Simulation summary

formula; space group; theory; result; measured
LaZnFeTiO6; Pc; r²SCAN+U; V/N 12 Å^3/atom; -
Zr5Rh4Pd; No. 123; DFT (r2SCAN); "hyperbolic window width 0.00 eV; average interband contribution to Im(ε) in the 800–2500 nm range 33"; -
PdPt5; No. 65; DFT (r2SCAN); V/N 15 Å^3/atom; -
yttrium fluoride; No. 194; r²SCAN shifted to the HSE06 gap; "refractive index in the long-wavelength limit 1.59; electronic part of the relative permittivity (ε_el) 2.53; real part of the complex refractive index at 589 nm 1.60; optical anisotropy Δn in the long-wavelength limit 0.004; Δn at 589 nm 0.004; V_d 96"; YF3 (Pnma): refractive index = 1.46 (at 2500 nm), electronic permittivity = 2.397 (along b, 295 K, polarized infrared reflectance)
silica; No. 20; hybrid DFT (HSE06); calculated band gap E_g 7.5 eV; SiO2 (α-quartz, P3121): band gap = 8.9 eV
ZrIrPdCu; Pmmm; DFT (r2SCAN); "interband imaginary permittivity ε″ at 3 eV 28; interband imaginary permittivity ε″ at 5 eV 9.3"; -
LuWO4; No. 88; r²SCAN+U; m_e* 6.20 mₑ; -
Nb3Cr8Al; No. 156; DFT (r2SCAN); V/N 13 Å^3/atom; -
RbInAl2I8; No. 147; r²SCAN+rVV10; "4p orbital population per Rb atom (occupied states) 6.0; centroid of the occupied Rb 4p PDOS (E_VBM = 0) -11.03 eV; 5s orbital population per In atom (occupied states) 2.0; centroid of the occupied In 5s PDOS (E_VBM = 0) -2.55 eV; 5p orbital population per In atom (occupied states) 1.0; 3p orbital population per Al atom (occupied states) 1.8"; -
Mg4PdSb; C2/c; DFT (r2SCAN); "interband imaginary permittivity ε″ at 3 eV 13; interband imaginary permittivity ε″ at 5 eV 4.1"; -
Rh2CuSi; No. 225; DFT (r2SCAN); "nearest-neighbour Rh–Cu distance 2.53 Å; nearest-neighbour Rh–Si distance 2.53 Å"; -
VP4O12; C2/c; r²SCAN+U; magnetic moment 0.1 Bohr magnetons per atom; -
Sc5Rh6Au; No. 71; DFT (r2SCAN); "elastic modulus c44 66.1 GPa; elastic modulus c55 58.5 GPa; elastic modulus c66 68.1 GPa"; -
GdZnPO; No. 166; r²SCAN shifted to the HSE06 gap; "calculated absorption onset energy minus bandgap 0.58 eV; absorption threshold for vertical transitions at α = 10 μm⁻¹ 3.19 eV; α_dir(589 nm) 0.063 per μm; ideal PCE at 0.5 μm absorber thickness (direct transitions only) 10.7 %"; -
Zr2Fe3Ir; No. 166; DFT (r2SCAN); "zirconium electric field gradient (V_zz) 0.39 ×10²¹ V/m²; (V_xx − V_yy)/V_zz at the Zr site 0.00; absolute value of eQV_zz/h at the zirconium nucleus 1.66 MHz; highest Zr NQR frequency 0.499 MHz; iron electric field gradient (V_zz) -4.06 ×10²¹ V/m²; (V_xx − V_yy)/V_zz at the Fe site 0.34"; -
Y2FePt4Si3; P-4m2; DFT (r2SCAN); "shear modulus G 43.1 GPa; Young's modulus (Y) 119 GPa; Poisson ratio 0.38; density 10.6 g cm⁻³; bulk modulus under hydrostatic loading 164 GPa; elastic anisotropy index Aᵁ 2.9"; -
Mg6Ge2Si; Immm; DFT (r2SCAN); "average Bader volume of Mg 7.2 Å3; average Bader volume of Ge 49.7 Å3; average Bader volume of Si 49.8 Å3"; -
K3LuIr2O9; No. 194; DFT (r2SCAN); "5d orbital population per Ir atom (occupied states) 6.1; centroid of the occupied Ir 5d PDOS (E_VBM = 0) -5.00 eV; 2p orbital population per O atom (occupied states) 4.9; centroid of the occupied O 2p PDOS (E_VBM = 0) -3.06 eV"; -
Ta3Ru; No. 123; DFT (r2SCAN); "interband imaginary permittivity ε″ at 3 eV 19; interband imaginary permittivity ε″ at 5 eV 14"; -
RbYHgCl6; P-31c; r²SCAN+rVV10; "energy above the convex hull 51 meV per atom; cohesive energy 3.52 eV per atom; density 3.40 g cm⁻³; formation enthalpy with spin-orbit coupling -1.982 eV per atom"; -
ordered Cs0.25K0.5Li0.25H; No. 63; r²SCAN + spin-orbit coupling; "spin-splitting energy ΔE (VB) 0.00 meV; VB spin-splitting coefficient α 0.00 eV Å; CB spin splitting 0.00 meV; spin-splitting coefficient α_CB 0.00 eV Å"; -
Ta3Br7; Cmce; hybrid DFT (HSE06); calculated band gap E_g 1.7 eV; -
LaRh2B2N; No. 139; DFT (r2SCAN); "absolute value of eQV_zz/h at the nitrogen nucleus 0.300 MHz; highest N NQR frequency 0.225 MHz"; -
TaV2Te6; No. 12; r²SCAN+rVV10; DOS(E_F) (with SOC) 0.37 per eV per atom; -
BaSbO3; No. 12; DFT (r2SCAN); "DOS effective mass m_d* of the conduction band 0.49 mₑ; conduction band effective density of states N_c at 300 K 8.7e+18 cm^-3; spacing of the two lowest CBs 2.91 eV; effective mass (holes) 0.65 mₑ; density of states effective mass of holes 4.7 mₑ; effective density of states at the valence band edge at 300 K 2.5e+20 cm^-3"; -
Sc3SnN2; No. 194; DFT (r2SCAN); formation energy from the elements -1.7 eV per atom; -
ScHf3Ru4; Pmmm; DFT (r2SCAN); "mean Bader charge on scandium atoms 1.54 e; mean Bader charge on hafnium atoms 1.56 e; mean Bader charge on ruthenium atoms -1.56 e"; -
YGaIrO6; No. 163; DFT (r2SCAN); "elastic modulus c11 288 GPa; elastic modulus c12 142 GPa; elastic modulus c13 115 GPa; elastic modulus c33 188 GPa; elastic modulus c44 80.2 GPa; elastic modulus c15 22.1 GPa"; -
Ba3Y2O5Cl2; No. 139; DFT (r2SCAN); in-plane (ab) hole effective mass 1.1 mₑ; -
SrIrGeSi2; No. 107; DFT (r2SCAN); V/N 19 Å^3/atom; -
Co2NiAl; No. 119; DFT (r2SCAN); "L* 79; CIE 1976 a* coordinate -2; CIE b* 0.00; C*_ab 2"; -
CuAuAl; No. 12; DFT (r2SCAN); DOS(E_F) (with SOC) 0.27 per eV per atom; -